Computed values

Sr(N3)2 [Ccce] was studied in HSE06, where its calculated band gap equals 4.53 eV.
CsLiTiSe$_{3}$ [Cmc2$_{1}$] was studied in HSE06, where its calculated band gap equals 1.94 eV.
CaCl2-type calcium bromide [Pnnm] was studied in DD-r2SCANH with spin-orbit coupling, where its calculated band gap equals 7.38 eV.
CaAl$_{2}$TaN$_{4}$ [P-3m1] was studied in r2SCAN+rVV10, where its calculated band gap equals 0.00 eV.
Li$_{2}$MgH$_{4}$ [Cmmm] was studied in DD-RSH-CAM, where its calculated band gap equals 6.53 eV.
delafossite copper aluminum oxide [R-3m] was studied in HSE06, where its calculated band gap equals 3.44 eV.
Within HSE06+D3, Zr$_{5}$Po$_{3}$Cl$_{22}$ [P1] is found to have a calculated band gap of 1.67 eV.
Within GW (G₀W₀@r2SCAN), monoclinic lanthanum tantalate (start: r²SCAN) is found to have a calculated band gap of 5.47 eV.
Within r2SCAN, TlPb$_{5}$S$_{6}$ [C2/m] is found to have a calculated band gap of 0.00 eV.
Measurements on Ba3SiO (orthorhombic inverse perovskite, Pnma) find a band gap of 0.62 eV (ceramic, 300 K, diffuse reflectance). Within HSE06, Ba$_{3}$SiO [R-3] is found to have a calculated band gap of 0.00 eV.
CaPd$_{2}$I$_{6}$ [C2/m] was studied in HSE06 with spin-orbit coupling, where its calculated band gap equals 0.85 eV.
magnesium indium telluride (MgIn$_{2}$Te$_{4}$) [I-4] was studied in r2SCAN, where its calculated band gap equals 1.72 eV.
Within r2SCAN+rVV10, RbClF$_{6}$ [R-3] is found to have a calculated band gap of 3.66 eV.
KPt$_{3}$(CN)$_{7}$ [C2] was studied in an optimally tuned hybrid with spin-orbit coupling, where its calculated band gap equals 5.35 eV.
Within r2SCAN+rVV10, Pa$_{3}$Co$_{3}$Sb$_{4}$ [I-43d] is found to have a calculated band gap of 0.63 eV.
BaCdSbH [P3m1] was studied in G0W0 with spin-orbit coupling, where its calculated band gap equals 1.57 eV.